{"compound": "ScCuS2", "space_group": "#156", "system": "-1.6% [0001] uniaxial strain", "method": "PBEsol", "remark": "without LO-TO splitting", "highest Γ-point phonon frequency [1/cm]": 376}
{"compound": "SiSn", "space_group": "I-4m2", "method": "LDA", "density of states within about 0.2 eV of the Fermi energy [states/eV per atom]": 0.398, "average electron speed at the Fermi level [10⁵ m/s]": 12.64}
{"compound": "ZnIn5", "space_group": "#155", "system": "+1% equibiaxial strain in (0001)", "method": "MACE-MPA-0 (machine-learned potential)", "strain energy [meV/atom]": 0.441, "mean in-plane stress σ_∥ (positive = tensile) [GPa]": 0.261}
{"compound": "w-aluminium nitride", "system": "in the unit cell of GaN", "method": "PBEsol", "Voigt–Reuss–Hill shear modulus [GPa]": 115.7, "Young's modulus (Voigt–Reuss–Hill average) [GPa]": 273.9, "elastic modulus C11 [GPa]": 319.2, "elastic modulus C12 [GPa]": 80.10, "elastic modulus C13 [GPa]": 48.59, "measured": "unstrained AlN (P63mc): shear modulus 131 GPa (ceramic, average over several tests, plate impact tests), Young's modulus 340 GPa, C11 410.5 GPa (single crystal, 300 K), C13 99 GPa; unstrained AlN (wurtzite, P63mc): C12 149 GPa (298 K)"}
{"compound": "VSiC2", "space_group": "#186", "method": "PET-OMat-S (machine-learned potential)", "E_form [eV per atom]": 0.08}
{"compound": "Hf2ZrTaO8", "space_group": "#25", "method": "AM05", "remark": "doubtful", "density of states within about 0.4 eV of the Fermi energy [states/eV per atom]": 0.287}
{"compound": "LaCo2BO6", "space_group": "#155", "method": "PBE", "V/N [A^3/atom]": 10.6}
{"compound": "ordered Sn0.25Si0.75", "space_group": "#160", "method": "r2SCAN", "lowest zone-center optical phonon frequency (negative if imaginary) [1/cm]": 83.23}